DFT results

## MgTaB4 [P6/mmm, No. 191]
DFT (PBEsol) results
net moment: 0.00 μB/atom

## Nb5W3 [R-3m, No. 166], (10-11)-oriented surface
r2SCAN meta-GGA results
work function: 3.51 eV

## AuPb3 [I-42m, No. 121]
r2SCAN with the coupling to phonons results
Sommerfeld coefficient γ in r2SCAN: 9.85 mJ/(mol K²)

## Ti2GaN [P63/mmc]
r2SCAN+rVV10 results
volume: 12.8 Å³/atom

## Y6ZrO12 [R-3], (0001) surface
r2SCAN meta-GGA results
surface energy: 0.90 J/m2

## Ag3Zn2SbO6 [R-3c, No. 167]
r2SCAN meta-GGA results
shear modulus: 34 GPa
Young's modulus: 95 GPa

## columbite-type NiV2O6
r2SCAN+U results
bulk modulus: 168 GPa

## MgMn2(PO4)2 [P2_1/c, No. 14]
r2SCAN+U results
bulk modulus: 89 GPa

## Ti5In2Sb [I4/mcm, No. 140]
r2SCAN meta-GGA results
density: 6.39 g/cm³
energy above competing phases: 102 meV/atom
cohesive energy: 4.10 eV/atom
states at Fermi level: 0.56 per eV per atom

## BaZnOSe [Cmcm, No. 63]
HSEsol results
volume: 20.2 Å³/atom

## AgCu2SbS4 [I-42m, No. 121]
r2SCAN meta-GGA results
electron-phonon coupling λ with 0.1 holes per atom in r2SCAN: 0.29
logarithmic mean energy of the phonons that couple with 0.1 holes per atom in r2SCAN: 13.7 meV
superconducting temperature by anisotropic theory with 0.1 holes per atom in r2SCAN: 0.0 K
superconducting temperature with 0.1 holes per atom in r2SCAN: 0.0 K

## NaLa6OsI12 [R-3, No. 148]
Boltzmann equation in r2SCAN results
share of the lattice thermal conductivity that is tunnelling between modes in r2SCAN at 300 K: 16.37 %
mean width of the phonons, as a share of their frequency, in r2SCAN at 300 K: 3.7 %

## Sr-åkermanite (Sr2MgSi2O7)
r2SCAN meta-GGA results
energy of formation: -3.25 eV/atom
observed: formation enthalpy = -921.74 kcal/mol (298 K)

## Sc2(SeO3)2(SeO4) [P21/c]
r2SCANh results
static permittivity: 8.7

## Ta3Mo [Cmmm]
the bands' velocities (r2SCAN, with PBEsol's spin-orbit correction) results
plasma energy in r2SCAN, with any correction for spin-orbit coupling: 7.18 eV

## scheelite-type NaNdW2O8 [I-4, No. 82]
r2SCAN meta-GGA results
density: 6.84 g/cm³
energy above competing phases: -31 meV/atom

## Hg2SnSiP4 [I-4, No. 82]
r2SCAN meta-GGA results
shear modulus: 37 GPa
Young's modulus: 96 GPa

## I-Cu2WSe4
r2SCAN's bands fitted to HSE06's (with spin-orbit coupling) results
band gap of the bands used, in HSE06 with spin-orbit coupling: 1.90 eV

## Pb3CdSe4 [R-3m, No. 166]
HSE06 hybrid DFT results
computed band gap: 0.89 eV

## corundum-type Mg4Ta2O9
r2SCAN meta-GGA results
volume: 10.7 Å³/atom
observed: volume = 10.82 Å³/atom (diffraction)

## NbTe4 [P4/ncc, No. 130]
r2SCAN+rVV10 results
energy of formation: -0.39 eV/atom

## Ti3TaN2 [Cmcm, No. 63]
r2SCAN meta-GGA results
mean ε2 of the transitions between bands from 800 to 2500 nm: 25.6
mean absorption of a small sphere in water from 700 to 1350 nm: 6.1 μm² per μm³
mean absorption of a small sphere in water from 400 to 700 nm: 14.8 μm² per μm³

## AgCuIn2Te2Se2 [C2, No. 5]
Boltzmann equation in r2SCAN+rVV10 results
share of the lattice thermal conductivity that is tunnelling between modes in r2SCAN with dispersion forces at 300 K: 4.54 %
ratio of the best direction's lattice thermal conductivity to the worst's at 300 K by the Boltzmann equation in r2SCAN: 1.28
lattice thermal conductivity in its worst direction at 300 K by the Boltzmann equation in r2SCAN: 1.82 W/(m K)
mean width of the phonons, as a share of their frequency, in r2SCAN with dispersion forces at 300 K: 3.5 %
mean lattice thermal conductivity at 300 K by the Boltzmann equation in r2SCAN: 2.08 W/(m K)

## Ca3Sn2O7 [Cmc2_1, No. 36]
G0W0 from r2SCAN (with r2SCAN's spin-orbit coupling added) results
computed least direct gap by G0W0 with spin-orbit coupling: 5.13 eV
computed excess of the least direct gap over the band gap by G0W0 with spin-orbit coupling: 0.06 eV